Calculated properties

Q: What does DFT (r2SCAN) give for cubic molybdenum dioxide in Fd-3m?
A: The volume is 12 Å³/atom.
In the lab, MoO2 (P21/c) shows a volume of 10.83 Å³/atom (diffraction).

Q: What does DFT-PBEsol give for triclinic AlInGa6P4As4 in P1?
A: The volume is 22 Å³/atom.

Task: estimate the DFT-PBEsol result for rhombohedral VMoC2 in R-3m.
Answer: volume 9 Å³/atom

Q: What does PET-OMAD-S (machine-learned potential) give for monoclinic InGa5Al4Sb10 in Pm?
A: The volume is 29 Å³/atom.

Task: estimate the PET-OMat-S (machine-learned potential) result for tetragonal ZrTiS2 in P4mm.
Answer: volume 17 Å³/atom

Task: estimate the PET-MAD-S 1.6 (machine-learned potential) result for Bi2Cl5F in I4/mmm.
Answer: volume 36 Å³/atom

Q: What does DFT-PBE give for monoclinic MoCrSiGe in P21?
A: The volume is 14 Å³/atom.

Q: What does MACE-MPA-0 (machine-learned potential) give for trigonal MgCd3Zn2O6 in P3m1?
A: The volume is 12 Å³/atom.

Task: estimate the r2SCAN+D3(BJ) result for trigonal Hf2SeS3 in P-3m1.
Answer: volume 23 Å³/atom

Q: What does DFT (LDA) give for monoclinic HfTaSe4 in P2/m?
A: The volume is 22 Å³/atom.

Q: What does PET-MAD-S 1.6 (machine-learned potential) give for rhombohedral copper indium oxide in R3m?
A: The volume is 14 Å³/atom.
As measured, CuInO2 (R-3m) has a volume of 13.60 Å³/atom (diffraction).

Q: What does SevenNet-0+D3(BJ) (machine-learned potential) give for trigonal Ga3AlIn2N6 in P31m?
A: The volume is 13 Å³/atom.

Q: What does DFT-PBEsol give for orthorhombic PbGeSSe in Pmn21?
A: The volume is 24 Å³/atom.

Q: What does RPBE give for L12 AgAu3 in Pm-3m?
A: The volume is 19 Å³/atom.

Q: What does DFT-PBE give for cubic PtPdSi in F-43m?
A: The volume is 16 Å³/atom.

Q: What does DFT (LDA) give for rhombohedral ZnGe2SiTe2 in R3m?
A: The volume is 25 Å³/atom.